Calculated properties

| Compound | Space group | System | Functional | Remark | Result | measured |
|---|---|---|---|---|---|---|
| KNa₂PO₃S | Cm, #8 | - | GAM | - | mean high-frequency relative permittivity 2.675; directionally averaged long-wavelength refractive index 1.635 | - |
| RbCsTl2BrCl3 | Pm | - | EV93 | - | mean high-frequency relative permittivity 2.930; directionally averaged long-wavelength refractive index 1.712 | - |
| ordered Cd₀.₇₅Zn₀.₂₅Se | P4̄3m, #215 | P = 10 GPa | LDA | doubtful | mean high-frequency relative permittivity 8.534; directionally averaged long-wavelength refractive index 2.921 | - |
| CsRbMg2Sb2 | P4mm | - | r2SCAN+D3(BJ) | - | mean high-frequency relative permittivity 6.632; directionally averaged long-wavelength refractive index 2.575 | - |
| α-ZnP₂ | P4₃2₁2, #96 | under biaxial strain of +1% in the (001) plane | r2SCAN+D3(BJ) | - | mean high-frequency relative permittivity 9.002; directionally averaged long-wavelength refractive index 3.000 | unstrained ZnP2 (P41212): refractive index 3.115 (single crystal, at 632.8 nm, along c, 293 K) |
| Mg3NbSbO8 | R3m | - | r2SCAN+D3(BJ) | - | mean high-frequency relative permittivity 3.402; directionally averaged long-wavelength refractive index 1.845; birefringence Δn (ne − no) 0.043 | - |
| In₂PbI₃Cl₃ | P1, #1 | - | GGA-PBEsol | - | mean high-frequency relative permittivity 5.216; directionally averaged long-wavelength refractive index 2.284 | - |
| SrPbBr₄ | P4/mmm, #123 | - | GGA-PBEsol | doubtful | mean high-frequency relative permittivity 4.563; directionally averaged long-wavelength refractive index 2.136; birefringence Δn (ne − no) -0.048 | - |
| RbICl | P1̄, #2 | - | r2SCAN+D3(BJ) | - | mean high-frequency relative permittivity 3.051; directionally averaged long-wavelength refractive index 1.747 | - |
| ordered CsMg₀.₅Zn₀.₅AgSe₂ | C222, #21 | - | r²SCAN | - | mean high-frequency relative permittivity 4.735; directionally averaged long-wavelength refractive index 2.176 | - |
| YLuTi₂N₂O₄ | C2, #5 | - | r²SCAN | - | mean high-frequency relative permittivity 7.086; directionally averaged long-wavelength refractive index 2.662 | - |
| SiO₂ | C2, #5 | [100] axis strained uniaxially by -0.75% | EV93 | - | mean high-frequency relative permittivity 2.012; directionally averaged long-wavelength refractive index 1.419 | unstrained SiO2 (amorphous): electronic permittivity 2.25; unstrained SiO2 (tridymite): refractive index 1.47 (at 589 nm) |